FeNbO6Pb2 [No. 225] (at 5 gigapascals) was studied in PET-OMat-S (machine-learned potential), where its volume equals 12.4 Å³ per atom.
Within EAM (force field), CoNiPd [No. 156] (-2% biaxial strain parallel to (11-20)) is found to have an energy relative to the unstrained cell of 8.410 meV/atom and a mean in-plane stress, positive in tension of -5.411 GPa.
Au5Ba [No. 191] was studied in CHGNet 0.3.0 (machine-learned potential), where its volume equals 23.2 Å³ per atom. In experiments on it, the volume is 21.23 Å³/atom (diffraction).
BaO6SrTa2 [No. 38] (+2.4% [100] uniaxial strain) was studied in DFT-PBE, where its lattice constant a equals 7.971 Å, its lattice constant b equals 3.190 Å, its lattice constant c equals 10.85 Å, its density equals 8.222 g/cm³, its mean distance to the nearest neighbour equals 2.198 Å and its shortest distance from O to its first shell of neighbours equals 2.051 Å.
Within revPBE, N4Nb2TaTi [No. 160] is found to have a density of states within about 0.2 eV of the Fermi level of 0.458 states/eV per atom.
berndtite (stannic sulfide) [No. 164] (+1% [1-100] uniaxial strain) was studied in DFT-HSE06, where its theoretical smallest direct gap equals 2.288 eV. Experimentally, unstrained SnS2 (CdI2 type, P-3m1) has a smallest direct gap of 2.88 eV (single crystal, forbidden direct transitions, optical absorption).
Within DFT (LDA), GeMgY [No. 63] is found to have a volume of 21.3 Å³ per atom.
Li2NbO6Ta [No. 38] (-1.5% biaxial strain parallel to (100)) was studied in DFT-PBEsol, where its volume equals 13.6 Å³ per atom.
Within rev-vdW-DF2, senarmontite (antimony sesquioxide) (-0.5% biaxial strain parallel to (001)) is found to have a theoretical band gap of 2.89 eV. Experiment gives unstrained Sb2O3 (Fd-3m) an optical gap of 4.0 eV (roughly, for indirect transitions, at an unstated temperature, by optical measurements).
Ti2IrPtSi4 [Pm] was studied in DFT-PBE (remark: doubtful: it includes the strain energy of another functional's geometry), where its formation energy equals -0.52 eV per atom.
Within AM05, GaInO6Sc2 [No. 146] (remark: doubtful) is found to have a hole mass (harmonic mean over directions) of 2.151 m_e.
Within PET-OMAD-S (machine-learned potential), L12 Al3Lu [No. 221] is found to have a shear modulus (Hill average) of 54.50 GPa, a Young's modulus (Hill average) of 127.3 GPa, an elastic constant C11 of 126.8 GPa, an elastic constant C12 of 32.50 GPa, an elastic constant C44 of 60.03 GPa and a Poisson's ratio (Hill average) of 0.168.
Within DFT-r2SCAN, nickel monosilicide [No. 225] is found to have a density of states within about 0.2 eV of the Fermi level of 0.536 states/eV per atom and a mean Fermi velocity of 8.787 10⁵ m/s.
Within DFT-r2SCAN, IrCu3Al8 [C222] (+3% biaxial strain in the (010) plane) is found to have a longest distance from Ir to its first shell of neighbours of 2.612 Å and a strain normal to the (010) plane of -2.701 %.
Within PET-MAD-S 1.6 (machine-learned potential), a sheet of scandium sesquitelluride (+2% uniaxial strain along the shortest lattice vector, other dimensions fixed) is found to have a lowest optical phonon at the zone centre (negative if imaginary) of 44.79 cm⁻¹.
Within DFT (LDA), Bi2Tl [No. 191] is found to have a volume of 29.5 Å³ per atom.
Within MACE-MPA-0 (machine-learned potential), CCaNSb [No. 160] is found to have a volume of 21.9 Å³ per atom.
AcH2 [Fm-3m] (-2.25% uniaxial strain along [111]) was studied in DFT-PBEsol, where its density of states within about 0.2 eV of the Fermi level equals 0.299 states/eV per atom, its mean Fermi velocity equals 5.718 10⁵ m/s, its energy relative to the unstrained cell equals 2.997 meV/atom and its uniaxial stress, positive in tension equals -2.477 GPa.
AlB2-type lutetium diboride was studied in DFT-r2SCAN, where its lattice constant a equals 3.236 Å, its lattice constant c equals 3.700 Å, its density equals 9.728 g/cm³, its mean distance to the nearest neighbour equals 2.122 Å, its shortest distance from B to its first shell of neighbours equals 1.868 Å and its longest distance from B to its first shell of neighbours equals 1.868 Å. As measured, it has a = 3.246, c = 3.704 Å (hexagonal) and a density of 9.76 g/cm³ (AlB2 type, calculated from lattice constants).
CdIn2O6Sn [No. 187] was studied in DFT-r2SCAN (remark: doubtful: it includes the strain energy of another functional's geometry), where its formation energy equals -1.49 eV per atom.
BaCo2LaO6 [No. 123] (-2% biaxial strain parallel to (001)) was studied in DFT-PBEsol (remark: doubtful), where its net magnetic moment equals 0.43 μB per atom. Experimentally, unstrained Ba0.5La0.5CoO3 (P4/mmm) has a saturation moment per atom of 0.4 μB (5 K, SQUID magnetometry).
A sheet of InGaS2 (on the lattice of InGaSe2) was studied in DFT-PBE, where its mean electron effective mass equals 0.21 electron masses.
NiAs-type ferrous telluride (+0.5% [0001] uniaxial strain) was studied in PBE+rVV10L, where its net magnetic moment equals 0.75 μB per atom.
Within DFT-PBE, KNiPS4 [P42/mnm] (remark: doubtful) is found to have a hole mass (harmonic mean over directions) of 4.488 m_e.
As2Cu4Se [No. 187] was studied in DFT-PBEsol, where its volume equals 18.0 Å³ per atom.
CoGeNiSi [No. 6] was studied in DFT-r2SCAN (remark: doubtful: it includes the strain energy of another functional's geometry), where its formation energy equals -0.30 eV per atom.
Bi2CuMgSr [No. 156] was studied in DFT-PBEsol, where its density equals 6.891 g/cm³, its mean distance to the nearest neighbour equals 2.907 Å, its lattice constant a equals 4.534 Å, its lattice constant c equals 8.032 Å and its mean distance from the Bi site to its 4 nearest neighbours equals 2.810 Å.
Within DFT-PBEsol, Mg3Zn2S3Se2 [Cm] is found to have a mean electron effective mass of 0.19 electron masses.
Within DFT-PBEsol, cubic perovskite potassium trifluoronickelate (-0.75% biaxial strain parallel to (001)) (remark: not the ground state) is found to have a largest spin moment on one atom of 1.725 μB. Experiment gives unstrained KNiF3 (perovskite, Pm-3m) an ordered moment of 1.9 μB (for Ni, neutron diffraction).
Within DFT-PBE, AlCuInO4 [No. 160] is found to have a net magnetic moment of 0.14 μB per atom.
Within DFT-r2SCAN, GaN4Sc2Y [No. 12] (-3.6% strain along [001], no Poisson relaxation) is found to have a hole mass (harmonic mean over directions) of 0.315 m_e.
GaAl2Sb2As [P3m1] was studied in mBJ (remark: doubtful: the gap is so narrow that the bands may be inverted), where its hole mass (harmonic mean over directions) equals 0.173 m_e.